DFT results

When TaW2 (P63/mmc) is calculated with PET-OMat-S (machine-learned potential), the G_Hill is 65.23 GPa, the polycrystalline Young's modulus (Hill) is 179.1 GPa, the C11 is 348.0 GPa, the C12 is 194.6 GPa, the C13 is 172.5 GPa and the C33 is 338.4 GPa.

We ran PBEsol on CsLiSeO4 (F-43m) and found that its G_Hill is 13.96 GPa, its polycrystalline Young's modulus (Hill) is 37.04 GPa, its C11 is 45.99 GPa, its C12 is 30.44 GPa and its C44 is 20.66 GPa.

When RbKMg2Bi2 (P4mm) is calculated with PET-OMAD-S (machine-learned potential), the G_Hill is 11.46 GPa, the polycrystalline Young's modulus (Hill) is 28.66 GPa, the C11 is 41.75 GPa, the C12 is 9.71 GPa, the C13 is 11.25 GPa and the C33 is 26.87 GPa.

When AgCuF6 (R-3) is calculated with PBEsol, the G_Hill is 22.84 GPa, the polycrystalline Young's modulus (Hill) is 52.51 GPa, the C11 is 49.90 GPa, the C12 is -6.58 GPa, the C13 is 24.22 GPa and the C33 is 72.16 GPa.

When IrCo4Pt (P-3m1) is calculated with PET-OMat-S (machine-learned potential), the G_Hill is 110.3 GPa, the polycrystalline Young's modulus (Hill) is 282.7 GPa, the C11 is 410.5 GPa, the C12 is 144.3 GPa, the C13 is 112.1 GPa and the C33 is 382.8 GPa.

When Sr2Mg2Ag3AuZn2 (C2) is calculated with PET-MAD-S 1.6 (machine-learned potential), the G_Hill is 16.45 GPa, the polycrystalline Young's modulus (Hill) is 44.31 GPa, the Γ-point frequency of the computational cell's topmost phonon branch is 218.4 cm⁻¹, the SrMgAg2Zn–SrMgAu2Zn mixing energy (Imm2 endmembers as reference) is -14.33 meV atom⁻¹, the isotropic Poisson ratio (VRH) is 0.347 and the polycrystalline longitudinal elastic wave velocity vl is 3.312 km/s.

When Cs2PdS2 (Cmc21) is calculated with PET-OMAD-S (machine-learned potential), the G_Hill is 7.91 GPa, the polycrystalline Young's modulus (Hill) is 21.95 GPa, the isotropic Poisson ratio (VRH) is 0.387, the polycrystalline longitudinal elastic wave velocity vl is 2.925 km/s, the transverse sound velocity vt of the polycrystalline aggregate is 1.256 km/s and the θD from the mean sound velocity is 137.7 K.

We ran MACE-MPA-0+D3(BJ) (machine-learned potential) on NaAlP2Se6 (C2) and found that its G_Hill is 15.80 GPa, its polycrystalline Young's modulus (Hill) is 40.38 GPa and its isotropic Poisson ratio (VRH) is 0.278.

We ran rVV10 on In5Ga3Se6S2 (P3m1) and found that its G_Hill is 14.72 GPa, its polycrystalline Young's modulus (Hill) is 37.85 GPa, its C11 is 69.43 GPa, its C12 is 22.05 GPa and its C13 is 13.37 GPa.

When Co5Ni7B4 (P1) is calculated with PET-OMat-S (machine-learned potential), the G_Hill is 75.37 GPa, the polycrystalline Young's modulus (Hill) is 204.4 GPa, the Γ-point frequency of the computational cell's topmost phonon branch is 519.1 cm⁻¹, the isotropic Poisson ratio (VRH) is 0.356, the polycrystalline longitudinal elastic wave velocity vl is 6.336 km/s and the transverse sound velocity vt of the polycrystalline aggregate is 2.994 km/s.

When RbLiCuAs (P21/m) is calculated with PBEsol, the G_Hill is 11.66 GPa, the polycrystalline Young's modulus (Hill) is 30.26 GPa, the Γ-point frequency of the computational cell's topmost phonon branch is 354.0 cm⁻¹, the isotropic Poisson ratio (VRH) is 0.298, the polycrystalline longitudinal elastic wave velocity vl is 3.257 km/s and the transverse sound velocity vt of the polycrystalline aggregate is 1.748 km/s.

When La3Au3AsP2H3 (R3) is calculated with PET-OMat-S+D3(BJ) (machine-learned potential), the G_Hill is 48.30 GPa, the polycrystalline Young's modulus (Hill) is 122.8 GPa, the Γ-point frequency of the computational cell's topmost phonon branch is 1185 cm⁻¹, the LaAuAsH–LaAuPH mixing energy (P3m1 endmembers as reference) is -2.300 meV atom⁻¹, the isotropic Poisson ratio (VRH) is 0.271 and the polycrystalline longitudinal elastic wave velocity vl is 4.114 km/s.

We ran PBEsol on Pb3SrO4 (Cmmm) and found that its G_Hill is 43.86 GPa, its polycrystalline Young's modulus (Hill) is 114.6 GPa, its Γ-point frequency of the computational cell's topmost phonon branch is 396.4 cm⁻¹, its isotropic Poisson ratio (VRH) is 0.306, its polycrystalline longitudinal elastic wave velocity vl is 4.106 km/s and its transverse sound velocity vt of the polycrystalline aggregate is 2.171 km/s.

We ran PET-MAD-S 1.6 (machine-learned potential) on Au3Ag2In2 (P-1) and found that its G_Hill is 9.80 GPa, its polycrystalline Young's modulus (Hill) is 28.26 GPa, its isotropic Poisson ratio (VRH) is 0.442, its polycrystalline longitudinal elastic wave velocity vl is 2.688 km/s, its transverse sound velocity vt of the polycrystalline aggregate is 0.865 km/s and its θD from the mean sound velocity is 110.3 K.

When hexagonal WSi2 (P6222) is calculated with PBEsol, the G_Hill is 157.4 GPa, the polycrystalline Young's modulus (Hill) is 386.1 GPa, the C11 is 452.7 GPa, the C12 is 87.51 GPa, the C13 is 149.1 GPa and the C33 is 441.0 GPa. In experiments on WSi2 (I4/mmm), the shear modulus is 204 GPa. In experiments on WSi2 (tetragonal, I4/mmm), the Young's modulus is 438 GPa.

We ran MACE-MPA-0+D3(BJ) (machine-learned potential) on Mg3Zn4CdS2Se2Te4 (P1) and found that its G_Hill is 17.99 GPa, its polycrystalline Young's modulus (Hill) is 48.27 GPa, its Γ-point frequency of the computational cell's topmost phonon branch is 341.5 cm⁻¹, its Zn2Cd2SSeTe2–Mg2Zn2SSeTe2 mixing energy (P-4 endmembers as reference) is 1.825 meV atom⁻¹, its isotropic Poisson ratio (VRH) is 0.342 and its polycrystalline longitudinal elastic wave velocity vl is 4.038 km/s.